Simulation summary

Calculations on HgBrI (Cmc21, no. 36) with SG4 yield a calculated direct gap Eg,dir of 2.341 eV. Measurements on HgBrI (alloy, Cmc21) find a band gap of 2.7 eV (approximate absorption edge from UV-vis diffuse reflectance).

Calculations on Rb2TlAs (Amm2, no. 38) (at the lattice parameters of Cs2TlAs) with r2SCAN yield a ⟨dNN⟩ of 3.305 Å and an average nearest-neighbor distance at the 15-coordinate Rb site of 4.287 Å.

Calculations on Sb2B2P3As (P3m1, no. 156) with OFR2 yield a DOS near EF (about ±0.2 eV) of 0.238 states/eV per atom.

Calculations on KIrS2 (P-3m1, no. 164) with LDA yield a lowest ω_opt(Γ) (< 0 if imaginary) of 104.6 cm^-1, a ⟨ε∞⟩ of 9.053 and a n_avg (long-wavelength limit, mean over directions) of 3.009.

With vdW-DF-cx, we obtain for RhPt6Ag3 (P3m1, no. 156) a DOS near EF (about ±0.2 eV) of 1.164 states/eV per atom and a largest single-site spin moment (m_max) of 0.050 μB.

Calculations on SnGeSi4C4 (Cm, no. 8) (P = 3 GPa) with r2SCAN yield a cell parameter a of 17.28 Å, a lattice constant b of 3.239 Å, a c-axis length of 4.760 Å, a density ρ of 4.549 g/cm3, a ⟨dNN⟩ of 1.951 Å and a shortest bond length from Si to its first coordination sphere of 1.851 Å.

With MEAM (force field), we obtain for Fe6Co (R-3m, no. 166) (P = 1.5 GPa) an atomic volume of 11.6 A^3/atom.

With EAM (force field), we obtain for CoNi4Pd3 (Cmmm, no. 65) (remark: without LO-TO splitting) a highest-frequency Γ mode without LO–TO splitting of 266 cm^-1.

With rVV10+U, we obtain for SrMg2NiF8 (P2/m) (spins parallel) an atomic volume of 13.2 A^3/atom.

Calculations on TiZrSnS6 (R3, no. 146) with r²SCAN+rVV10 yield a cell parameter a of 6.230 Å, a c-axis length of 17.59 Å, a density ρ of 3.792 g/cm3 and a ⟨dNN⟩ of 2.476 Å.

With PET-OMAD-S (machine-learned potential), we obtain for MoZr5N5 (C2/m, no. 12) a lowest ω_opt(Γ) (< 0 if imaginary) of -86.48 cm^-1.

With PET-OMat-S (machine-learned potential), we obtain for CrPd4Au3 (I4/mmm) a shear modulus (VRH average) of 42.98 GPa, an E_VRH of 116.8 GPa, a C11 of 169.0 GPa, a C12 of 111.5 GPa, a C13 of 127.3 GPa and a C33 of 173.6 GPa.

With HSE06, we obtain for In4B2P5Sb (P3m1, no. 156) (remark: doubtful) a DOS near EF (about ±0.4 eV) of 0.083 states/eV per atom.

With OFR2, we obtain for Zn3MgO (Pm-3m, no. 221) a DOS near EF (about ±0.2 eV) of 0.331 states/eV per atom.

Calculations on InZrN2 (Imma, no. 74) with r2SCAN yield a DOS near EF (about ±0.4 eV) of 0.278 states/eV per atom and a relative energy vs. P4/mmm ordering of 12.47 meV per atom.

With LAK, we obtain for Ni2ZnSn4 (R-3m, no. 166) a DOS near EF (about ±0.2 eV) of 0.353 states/eV per atom.